{"compound": "Ho4In2O9", "space_group": "#36", "method": "HSE06", "remark": "4f levels left out", "computed E_gap [eV]": 3.86}
{"compound": "LiGaTi2O6", "space_group": "#146", "method": "HSE06", "computed E_gap [eV]": 4.86}
{"compound": "LiCu2O3", "space_group": "Pmmn", "method": "r²SCAN", "computed E_gap [eV]": 0.00}
{"compound": "GeSi2", "space_group": "#138", "method": "DD-r2SCANH with spin-orbit coupling", "computed E_gap [eV]": 1.25}
{"compound": "SnGeSe2", "space_group": "#198", "method": "r2SCANh", "computed E_gap [eV]": 1.69}
{"compound": "In3AsSe6", "space_group": "#2", "method": "HSE06", "computed E_gap [eV]": 1.41}
{"compound": "Li5Sc4TiIr4InSn5", "space_group": "#82", "method": "r2SCANh", "computed E_gap [eV]": 1.29}
{"compound": "IrBO3", "space_group": "#167", "method": "DD-RSH-CAM with spin-orbit coupling", "computed E_gap [eV]": 4.14}
{"compound": "Ga2AlO4", "space_group": "#12", "method": "HSE06", "computed E_gap [eV]": 4.26}
{"compound": "Ba4YBi2TaO12", "space_group": "#10", "method": "HSE06", "computed E_gap [eV]": 0.74}
{"compound": "Sr4Dy4AgCu2AuTe6Se6", "space_group": "Pm", "method": "HSE06", "remark": "4f levels left out", "computed E_gap [eV]": 1.27}
{"compound": "Ca2CuZn2AsP2", "space_group": "#186", "method": "HSE06", "computed E_gap [eV]": 0.91}
{"compound": "Rb3Cu5Se5", "space_group": "#44", "method": "r2SCAN+rVV10", "computed E_gap [eV]": 0.00}
{"compound": "rocksaline MgMoN2", "method": "r2SCAN+rVV10", "computed E_gap [eV]": 0.86}
{"compound": "B2O3", "space_group": "#9", "method": "DD-RSH-CAM", "computed E_gap [eV]": 10.98, "experiment": "B2O3 (amorphous): optical gap 7.2 eV"}
{"compound": "In3GaO6", "space_group": "#206", "method": "HSE06", "computed E_gap [eV]": 2.79}
{"compound": "Be2SnAs6", "space_group": "#12", "method": "HSE06", "computed E_gap [eV]": 0.49}
{"compound": "BiAsSe2S", "space_group": "#160", "method": "HSE06", "computed E_gap [eV]": 0.57}
{"compound": "NdLuF6", "space_group": "#26", "method": "HSE06", "remark": "4f levels left out", "computed E_gap [eV]": 9.77}
{"compound": "NaBe2Bi2", "space_group": "I4/mmm", "method": "r²SCAN", "computed E_gap [eV]": 0.00}
{"compound": "Zr3O3N2", "space_group": "#63", "method": "HSE06", "computed E_gap [eV]": 4.08}
{"compound": "Ba3CaCe4As8", "space_group": "R-3m", "method": "HSE06", "computed E_gap [eV]": 0.97}
{"compound": "Ba3SnTe4Br2", "space_group": "#36", "method": "HSE06", "computed E_gap [eV]": 1.83}
{"compound": "delafossite CuRhO2", "method": "r2SCAN+U", "computed E_gap [eV]": 1.15, "experiment": "band gap 1.9 eV (3-layer polytype, powder, absorption edge in diffuse reflectance)"}
{"compound": "KTaSe2", "space_group": "P63/mmc", "method": "evGW0", "computed E_gap [eV]": 1.10}
{"compound": "Rb4Hg3Zn3Ge2Se12", "space_group": "#15", "method": "HSE06", "computed E_gap [eV]": 1.82}
{"compound": "VF2", "space_group": "#60", "method": "HSE06", "computed E_gap [eV]": 3.83}
{"compound": "Be4GeO6", "space_group": "P3", "method": "HSE06", "computed E_gap [eV]": 6.53}
{"compound": "ZnBeO2", "space_group": "#122", "method": "HSE06", "computed E_gap [eV]": 4.60}
{"compound": "Li3Ti4Ni4In3Sn", "space_group": "R3m", "method": "HSE06 with spin-orbit coupling", "computed E_gap [eV]": 0.72}
{"compound": "Ag2Mg2CdTe4", "space_group": "#164", "method": "HSE06", "computed E_gap [eV]": 1.13}
{"compound": "SrGa2Ge2As2", "space_group": "#166", "method": "HSE06", "computed E_gap [eV]": 0.35}